DFT results

In<sub>6</sub>GaAlN<sub>8</sub> (P3m1, No. 156), -1.2% biaxial strain in the (0001) plane
functional: HSE06@PBE
computed band gap: 1.3 eV

LaZnAg<sub>3</sub>Si<sub>2</sub> (Amm2, No. 38)
functional: SevenNet-l3i5 (machine-learned potential)
formation energy: -0.4 eV/atom

La<sub>2</sub>MoO<sub>6</sub> (I-42m, No. 121)
functional: WC
volume: 16 Å³/atom
measured: volume = 14.85 Å³/atom (diffraction)

Co<sub>3</sub>GeSi (Cmcm, No. 63)
functional: PET-OMat-S (machine-learned potential)
bulk modulus: 183 GPa

AuCu<sub>2</sub>Li (I-4m2, No. 119), +2.4% biaxial strain in the (110) plane
functional: vdW-DF3-opt1
density of states within about 0.2 eV of the Fermi level: 0.262 states/eV per atom
mean Fermi velocity: 9.848 10⁵ m/s
energy relative to the unstrained cell: 7.948 meV/atom
mean in-plane stress, positive in tension: 4.662 GPa

AgAuN<sub>2</sub>O<sub>6</sub> (P2, No. 3), at 8 GPa
functional: HSE06
computed smallest direct gap: 2.144 eV

SiGe<sub>7</sub> (P-4m2, No. 115), at 4.5 GPa
functional: r2SCAN
hole mass (harmonic mean over directions): 0.112 m_e

Ag<sub>3</sub>AlGa<sub>2</sub>S<sub>6</sub> (P31c, No. 159)
functional: HSE06
computed band gap: 2.1 eV

CsKOsO4 (I-4), on the lattice of CsRbOsO4
functional: MACE-MPA-0 (machine-learned potential)
shear modulus (Hill average): 3.62 GPa
Young's modulus (Hill average): 10.04 GPa
elastic constant C11: 22.02 GPa
elastic constant C12: 12.35 GPa
elastic constant C13: 10.34 GPa
elastic constant C33: 23.52 GPa

In<sub>2</sub>AsP (Imm2, No. 44)
functional: HSE06
computed band gap: 0.0 eV

Pb<sub>5</sub>ZnS<sub>2</sub>Te<sub>4</sub> (Cm, No. 8)
functional: r2SCAN
electron effective mass: 0.57 m_e

Ta<sub>2</sub>CoIrGe<sub>2</sub> (Pmc2<sub>1</sub>, No. 26), +2.4% biaxial strain in the (100) plane
functional: rSCAN
remark: doubtful: the average over energy may be far from the value at the Fermi level itself, and can even change the other way
density of states within about 0.4 eV of the Fermi level: 0.388 states/eV per atom

CsMnBr<sub>3</sub> (P6<sub>3</sub>/mmc, No. 194)
functional: r2SCAN
remark: not the ground state
volume: 33 Å³/atom
measured: volume = 32.76 Å³/atom (diffraction)

Al<sub>5</sub>InP<sub>2</sub>As<sub>4</sub> (P3m1, No. 156), +1% uniaxial strain along [1-100]
functional: TM
computed smallest direct gap: 1.425 eV

MgHgS<sub>2</sub> (P3m1, No. 156)
functional: MACE-MPA-0+D3(BJ) (machine-learned potential)
formation energy: -0.9 eV/atom

Pt<sub>5</sub>CuP (P4/mmm, No. 123), -1.5% biaxial strain in the (001) plane
functional: HSE06
density of states within about 0.2 eV of the Fermi level: 0.449 states/eV per atom